First-principles data

Within HSE06+D3, Sn$_{4}$S$_{5}$ (No. 87) is found to have a volume of 23.1 Å³/atom.
Within r²SCAN, Ti4As3 (I-43d) is found to have a volume of 16.1 Å³/atom.
VSi23O48 (C2) was studied in r²SCAN, where its volume equals 12.8 Å³/atom.
Within r²SCAN, tetragonal barium cyanamide is found to have a volume of 16.3 Å³/atom.
Within r2SCAN+rVV10, Mg$_{2}$CdS$_{3}$ (No. 36) is found to have a volume of 23.2 Å³/atom.
CaLa$_{8}$Sc$_{7}$O$_{24}$ (No. 2) was studied in GGA-PBEsol, where its volume equals 13.3 Å³/atom.
Within r2SCAN+rVV10, Ca$_{2}$TmGaSe$_{5}$ (No. 36) is found to have a volume of 24.5 Å³/atom.
calcium-ferrite-type CaGa2O4 (Pnma) was studied in r²SCAN, where its volume equals 10.3 Å³/atom. Experiment gives CaGa2O4 (P21/c) a volume of 13.29 Å³/atom (diffraction).
Ti$_{6}$N (No. 162) was studied in r2SCAN+rVV10, where its volume equals 15.3 Å³/atom.
Ac$_{2}$AsTe (No. 59) was studied in r2SCAN+rVV10, where its volume equals 35.1 Å³/atom.
MnSn$_{7}$Nb$_{8}$O$_{28}$ (No. 5) was studied in r2SCANh, where its volume equals 14.2 Å³/atom.
Within r²SCAN, Mn4Pt10ZnGe (P2/m) is found to have a volume of 14.8 Å³/atom.
Within r2SCAN+rVV10, cubic pyrochlore yttrium pyrogermanate is found to have a volume of 11.0 Å³/atom. As measured, Y2Ge2O7 (P43212) has a volume of 13.01 Å³/atom (295 K, diffraction).
Within r²SCAN, W$_{2}$N (ditungsten nitride) (No. 194) is found to have a volume of 12.1 Å³/atom.
Ca$_{2}$Ni$_{3}$Rh (No. 166) was studied in r2SCAN+rVV10, where its volume equals 15.4 Å³/atom.
Within r2SCAN+rVV10, La$_{2}$W$_{2}$O$_{9}$ (No. 2) is found to have a volume of 13.3 Å³/atom. In the lab, La2W2O9 (P-1) shows a volume of 13.37 Å³/atom (293 K, diffraction).
Sr$_{3}$Al$_{2}$N$_{4}$ (No. 52) was studied in r²SCAN, where its volume equals 15.7 Å³/atom.
CuC$_{3}$N$_{7}$H$_{2}$ (No. 14) was studied in r2SCAN+rVV10, where its volume equals 9.8 Å³/atom. As measured, it has a volume of 10.47 Å³/atom (296 K, diffraction).
CrTeCl (No. 156) was studied in r2SCAN+rVV10, where its volume equals 24.7 Å³/atom.
Within r²SCAN, Sc$_{6}$GeS$_{3}$ (No. 12) is found to have a volume of 20.7 Å³/atom.
Within r²SCAN, Zr7NbC8 (Fm-3m) is found to have a volume of 12.8 Å³/atom.
Within r²SCAN, Zr$_{3}$Sb$_{2}$Se (No. 71) is found to have a volume of 23.6 Å³/atom.
Within r2SCAN+rVV10, Bi$_{13}$O$_{20}$ (No. 195) is found to have a volume of 16.2 Å³/atom. Measurements on Bi13O20 (I23) find a volume of 16.32 Å³/atom (diffraction).
Within r²SCAN, SrRhPb (No. 62) is found to have a volume of 24.9 Å³/atom.
Within r²SCAN, Cu$_{2}$InGaS$_{4}$ (No. 82) is found to have a volume of 19.9 Å³/atom.
Within r²SCAN, Dy$_{5}$Zn$_{3}$ (No. 123) is found to have a volume of 24.8 Å³/atom.
Within r²SCAN, K2Cr2O7 (C2/c) is found to have a volume of 16.1 Å³/atom. Experiment gives it a volume of 16.30 Å³/atom (293 K, diffraction).
inverse spinel nickel ferrite (No. 74) was studied in r2SCANh, where its volume equals 10.2 Å³/atom.
Ba3Al2P4 (Pnma) was studied in r2SCAN+rVV10, where its volume equals 27.0 Å³/atom.
Ag$_{16}$Cd$_{7}$TcSi$_{8}$O$_{32}$ (No. 1) was studied in r²SCAN, where its volume equals 13.4 Å³/atom.
Within r2SCAN+rVV10, Ca$_{2}$Hg (No. 62) is found to have a volume of 30.6 Å³/atom.
Within r²SCAN, ordered HfGe$_{0.25}$Si$_{1.75}$ (No. 2) is found to have a volume of 16.4 Å³/atom.